First-principles data

* HfZrSn2S8 (hafnium zirconium tin sulfide) (space group I-4m2), (1 0 0)-oriented surface, d_slab = 4.2 Å: DFT (r2SCAN) E_surf 0.3 J/m²
* K2PbO3 (potassium lead oxide) (space group Cmc21): hybrid DFT (HSE06) lattice parameter along the a axis 10.68 Å, lattice constant b 7.022 Å, lattice parameter c 5.984 Å; vs experiment: a = 10.64, b = 7.09, c = 5.98 Å (on the paper's own axes)
* HfTiNi2 (space group R-3m): hybrid DFT (HSE06) theoretical band gap 0.0 eV
* NiAs-type SnCu (space group P63/mmc), Pd substituting for Sn, 12.5% Pd: DFT (r2SCAN) average DOS within approximately ±0.4 eV of the Fermi level 0.349 states/eV per atom
* intermetallic Rh4Ni (space group I4/mmm): AM05 average DOS within approximately ±0.4 eV of the Fermi level 1.564 states/eV per atom
* Ta (space group Im-3m): DFT (r2SCAN) lattice parameter along the a axis 3.306 Å; vs experiment: a = 3.303 Å (body-centered cubic, 293 K)
* intermetallic LaRhNiGa2 (space group P4/nmm): DFT (r2SCAN) formation energy per atom -0.7 eV per atom
* Ca4N2BrI(11-20) surface (space group R-3m), d_slab = 7.4 Å: DFT-PBEsol ionization potential (IP) 3.3 eV
* intermetallic Sr4GaBi (space group C2/c): DFT (LDA) average DOS within approximately ±0.4 eV of the Fermi level 0.777 states/eV per atom
* intermetallic MgNi2In4(10-11) surface (space group R-3m), d_slab = 11.1 Å: hybrid DFT (HSE06) (remark: doubtful: it includes the strain energy of another functional's geometry) E_surf 0.9 J/m²
* Mg2ScTaO6 (magnesium scandium tantalum oxide) (space group R3), neutral V_O defect (site 2 of 2), 40-site supercell, all Δμ = 0 relative to the elemental phases: hybrid DFT (HSE06) E_f 6.7 eV
* MgSn7O8 (magnesium tin oxide) (space group Amm2), sheet, layer count 2: r2SCAN+D3(BJ) (remark: doubtful) ionization potential (IP) 4.5 eV
* Ta3Mo (space group P21/m), (010) surface, 4.6 Å film: hybrid DFT (HSE06) average DOS within approximately ±0.2 eV of the Fermi level 0.861 states/eV per atom
* Fe3Si4 (space group C2/m), (010) surface, 3.6 Å film: r2SCAN+rVV10 E_surf 1.9 J/m²
* intermetallic Sr6Zn5Al(0 1 0) surface (space group Cmmm), d_slab = 16.2 Å: hybrid DFT (HSE06) theoretical band gap 0.0 eV
* Rb4IrO4 (rubidium iridium oxide) (space group I4/m), (1 0 0)-oriented surface, d_slab = 16.3 Å: DFT-PBEsol (remark: not the ground state) magnetization M 0.3 μ_B/atom
* intermetallic Mg5LaAg4 (space group P4/mmm), neutral Ag_i defect, 40-atom supercell: MS-PBEl average DOS within approximately ±0.4 eV of the Fermi level 0.391 states/eV per atom
* Pd2Ni (space group I4/mmm): WC magnetization M 0.5 μ_B/atom
* LiNbO3-type ZnSnO3 (space group R3c), Ag_Sn defect, substituted fraction x = 1/8: DFT (r2SCAN) theoretical maximum gap around the Fermi energy 0.979 eV, theoretical HOMO-LUMO gap 0.000 eV; vs experiment: undoped ZnSnO3 (R3c): band gap = 3.4 eV
* BaAl4SeS6 (space group Pm), close pair: hybrid DFT (HSE06) minimum distance between the two selenium atoms 3.536 Å
* intermetallic Au9Sn(1 0 0) surface (space group C2/m), d_slab = 18.6 Å: hybrid DFT (HSE06) theoretical band gap 0.0 eV
* CsInBiH (cesium indium bismuth hydride) (space group P3m1), (11-20)-oriented surface, d_slab = 9.5 Å: DFT-PBEsol E_surf 0.4 J/m²
* Sc4P2SbAsO16 (space group Immm): SevenNet-0 (machine-learned potential) K_0 185 GPa
* intermetallic Hf2ZrIr9 (space group P4/mmm), Na_Hf defect, substituted fraction x = 1/4: SOGGA average DOS within approximately ±0.4 eV of the Fermi level 0.825 states/eV per atom